Simulation summary

At the HSE06 level, La2Pt3NiSi4 (C222) shows a density of states within about 0.4 eV of the Fermi level of 0.396 states/eV per atom.

At the MS0 level, Ba4SiGe7 (R3) (remark: doubtful: it includes the strain energy of another functional's geometry) shows a formation energy of -0.5 eV/atom.

According to HISS, a tin atom occupying a silicon lattice site (site 3 of 5) in Ge2Si5C5 (P3m1) (on 1 of 20 sublattice sites) has a density of states within about 0.4 eV of the Fermi level of 0.072 states/eV per atom.

At the PET-OMAD-S (machine-learned potential) level, SrAgAlGa5 (P4mm) (remark: doubtful: the cell and its end members may not have kept one structure) shows an energy of mixing from SrAgAl6 and SrAgGa6 in the P4/mmm structure of 15.67 meV/atom.

According to HSE06, a neutral aluminum-on-cobalt antisite defect in CoAl3 (P63/mmc) (32-atom simulation cell) has a density of states within about 0.4 eV of the Fermi level of 0.243 states/eV per atom.

At the r2SCAN level, an iodine atom occupying a selenium lattice site (3-fold site) in CuBSe2 (C2/m) (on 1 of 16 sublattice sites) shows a density of states within about 0.4 eV of the Fermi level of 0.253 states/eV per atom.

At the r2SCAN level, LiRuO3 (R-3c) shows a volume of 10 Å³/atom.

At the HSE06 level, Ba2NiCu (R3m) shows a density of states within about 0.2 eV of the Fermi level of 0.832 states/eV per atom and a mean Fermi velocity of 3.619 10⁵ m/s.

At the LDA level, the HgZn2Te3(010) surface (Imm2) (13.2 Å thick layer) shows an ionization energy of 5.0 eV.

At the WC level, MgTiIrAl (F-43m) shows a calculated band gap of 0.9 eV.

As measured, CaPtGe (Pnma) has a volume of 19.59 Å³/atom (diffraction). According to PET-OMAD-S (machine-learned potential), CaPtGe (Imm2) has a volume of 19 Å³/atom.

According to HSEsol+SOC, the La2RhSe(11-20) surface (R-3m) (4.1 Å thick layer) has a calculated band gap of 0.0 eV.

At the MS1 level, a neutral vacant mercury site (site 1 of 2) in CdHg3Te4 (I-42m) (32-atom supercell, elemental reference states) (remark: doubtful: it includes the strain energy of another functional's geometry) shows a formation energy of 1.8 eV.

At the r2SCAN level, the (10-10) surface of CeSn (P63/mmc) (7.5 Å film) shows an ionization energy of 4.2 eV.

According to LDA, the CdIn4Sb4S(11-20) surface (R3m) (6.8 Å thick layer) has an ionization energy of 5.0 eV.

At the HSE06 level, the TiNbSi4(110) surface (C2/m) (10.2 Å thick layer) (remark: doubtful: it includes the strain energy of another functional's geometry) shows a surface energy of 1.8 J/m2.

According to r2SCAN+D3(BJ), the Cs2InBiI6(10-10) surface (R-3) (7.7 Å thick layer) has a surface energy of 0.2 J/m2.

At the PBEsol+U level, Ba2Lu2CuAgS6 (Amm2) (remark: doubtful: it includes the strain energy of another functional's geometry) shows an energy of mixing from BaLuCuS3 and BaLuAgS3 in the Cmcm structure of 1.264 meV/atom.

According to HISS, the (11-20) surface of Ti2AlC (R3m) (7.6 Å film) has a density of states within about 0.2 eV of the Fermi level of 0.409 states/eV per atom.

According to LDA, a neutral nickel-on-magnesium antisite defect (6-fold site) in Mg3Ni4P4 (C2/m) (33-atom supercell, elemental reference states) (remark: doubtful: it includes the strain energy of another functional's geometry) has a formation energy of 1.0 eV.

At the r2SCAN+rVV10 level, a palladium atom occupying a cobalt lattice site in Fe7Co2PtNi4 (P2/m) (on 1 of 4 sublattice sites) (remark: doubtful: it includes the strain energy of another functional's geometry) shows a substitution energy of 0.0 eV.

At the r2SCAN+SOC level, Sc2Ta3C4 (C2/m) shows a density of states within about 0.2 eV of the Fermi level of 0.295 states/eV per atom.

According to r2SCAN+SOC, the V2NbTa2C5(110) surface (I4/mmm) (4.3 Å thick layer) has a density of states within about 0.2 eV of the Fermi level of 0.426 states/eV per atom.

According to PBEsol, a hafnium atom occupying a scandium lattice site in ScTi3 (P63/mmc) (on 1 of 6 sublattice sites) has a substitution energy of -0.2 eV.